DFT results

| Formula | Space group | System | Theory | Result | expt. |
|---|---|---|---|---|---|
| Cs2CdSe2O6 | R-3m | +1.5% biaxial strain in the (10-10) plane | DFT-LDA | unit cell dimension a 5.725 Å; c 20.46 Å; volumetric mass density 5.352 g cm⁻³; average distance from each atom to its closest neighbor 2.015 Å; shortest Cd nearest-neighbour distance 2.293 Å; longest Cd–neighbour distance in the first coordination sphere 2.323 Å | unstrained Cs2CdSe2O6 (R-3m): a = 5.825, c = 20.801 Å (298 K, diffraction) |
| K4Sb2O5 | Amm2 | -3.6% uniaxial strain along [001] | DFT (PBE) | unit cell dimension a 6.511 Å; b 3.920 Å; c 18.25 Å; volumetric mass density 3.422 g cm⁻³; average distance from each atom to its closest neighbor 2.239 Å; shortest K nearest-neighbour distance 2.660 Å | - |
| NiCu7 | Cmmm, #65 | under 12 GPa | DFT (PBE) | unit cell dimension a 5.022 Å; b 7.034 Å; c 5.021 Å; volumetric mass density 9.429 g cm⁻³; average distance from each atom to its closest neighbor 2.496 Å; shortest Ni nearest-neighbour distance 2.495 Å | - |
| Ag3In3Bi2 | Pm, #6 | under 1.5 GPa | DFT (PBEsol) | unit cell dimension a 5.584 Å; b 4.587 Å; c 7.319 Å; volumetric mass density 9.753 g cm⁻³; average distance from each atom to its closest neighbor 2.867 Å | - |
| Ni4AgZn5 | P4/mmm, #123 | +0.75% strain applied along the [110] axis | DFT (PBE) | unit cell dimension a 2.752 Å; c 17.02 Å; volumetric mass density 8.625 g cm⁻³; average distance from each atom to its closest neighbor 2.537 Å; shortest Ag nearest-neighbour distance 2.752 Å; longest Ag–neighbour distance in the first coordination sphere 2.865 Å | - |
| Sm2Co18Si4C3 | C2/m, #12 | - | DFT (PBE) | unit cell dimension a 11.74 Å; b 9.880 Å; c 6.383 Å; ∠(a, c) of the conventional cell 122.6 deg | - |
| SnSi3C2Ge2 | Pm, #6 | under 20 GPa | DFT (r2SCAN) | unit cell dimension a 4.677 Å; b 2.983 Å; c 7.810 Å; volumetric mass density 5.674 g cm⁻³; average distance from each atom to its closest neighbor 2.000 Å; shortest C nearest-neighbour distance 1.801 Å | - |
| HfPtSe4 | P2/m | +0.5% uniaxial strain along [001] | PBE+D3(BJ) | unit cell dimension a 5.870 Å; b 3.740 Å; c 6.141 Å; volumetric mass density 8.498 g cm⁻³; average distance from each atom to its closest neighbor 2.576 Å; shortest Pt nearest-neighbour distance 2.545 Å | - |
| MgSn2O3 | - | sheet | DFT-LDA | unit cell dimension a 5.389 Å; b 16.09 Å; average distance from each atom to its closest neighbor 2.035 Å; z_max − z_min of the atomic positions 2.362 Å | - |
| NiAs-type SnCu | P63/mmc | - | DFT (PBE) | unit cell dimension a 4.201 Å; c 5.069 Å; volumetric mass density 7.813 g cm⁻³; average distance from each atom to its closest neighbor 2.636 Å | a = 4.198, c = 5.096 Å (NiAs type, 298 K) |
| IrCoNiSi6 | I4mm | - | DFT (PBE) | unit cell dimension a 3.869 Å; c 16.80 Å; volumetric mass density 6.314 g cm⁻³; average distance from each atom to its closest neighbor 2.357 Å; shortest Co nearest-neighbour distance 2.320 Å; longest Co–neighbour distance in the first coordination sphere 2.357 Å | - |
| Eu3Ru3GaAl8 | P4/mmm, #123 | - | PBE+U | unit cell dimension a 6.576 Å; c 6.554 Å | - |